{"compound": "BiAg3S2Te2", "space_group": "C2", "method": "HISS", "remark": "doubtful", "theoretical band gap [eV]": 0.41}
{"compound": "Ti2Cd", "space_group": "P63/mmc", "method": "HSE06", "volume [Å³ per atom]": 18.5, "expt.": "Ti2Cd (I4/mmm): volume 18.36 Å³/atom (diffraction)"}